crystal; space group; system; functional; remark; result; experimental value
GeSiC2; P-6m2; -; LDA; -; atomic volume 14.4 Å³/atom; -
FeCo3; Pmm2; +0.5% biaxial strain in the (001) plane; EAM (force field); -; "E_strain 0.388 meV per atom; mean in-plane stress σ_∥ (positive = tensile) 1.190 GPa"; -
CGe₂Si₃; P3m1; under 2 GPa; PBEsol; -; atomic volume 17.1 Å³/atom; -
AlGa₃InN₅; P1; P1 ordering, 80% unlike pairs; PET-OMAD-S (machine-learned potential); -; "Hill-averaged shear modulus G_H 85.72 GPa; Young's modulus (Voigt–Reuss–Hill average) 220.4 GPa; highest Gamma-point phonon wavenumber of the calculated cell 703.2 cm-1; energy per atom referenced to the Cm atomic arrangement -2.357 meV per atom"; -
ordered Si₀.₅Ge₂.₅N₄; Pm; ε_biax = -1.2% in the (001) plane; PBEsol; doubtful; "directionally averaged hole effective mass (harmonic mean) 4.425 mₑ; E_strain 4.457 meV per atom"; -
AlB3N2P2; Pmm2; -; PBEsol; doubtful: it includes the strain energy of another functional's geometry; E_form 0.08 eV/atom; -
K₂PdCl₄ (potassium chloropalladite); P4/mmm; -; rev-vdW-DF2; without LO-TO splitting; highest phonon wavenumber at q = 0 (without LO–TO splitting) 321 cm-1; highest zone-centre phonon 332 cm⁻¹ (powder, far-infrared spectrum)
TiMoN2; R-3m; -; PET-OMat-S (machine-learned potential); -; compression modulus 313 GPa; -
GaMo₄Se₈; F-43m; ε_biax = +1.6% in the (001) plane; LAK; -; net magnetization 0.08 μB/atom; -
Hf₂NbO₈Zr; P-4m2; +1.5% strain applied along the [110] axis; MACE-MPA-0 (machine-learned potential); -; atomic volume 11.4 Å³/atom; -
B₃Ni₁₇Pr₂; R-3m; -; PBE; -; "lattice parameter a 8.727 angstrom; unit cell dimension c 12.21 angstrom"; -
Cl₂CuK; P4/mmm; -; PBE; -; E_form -0.90 eV/atom; -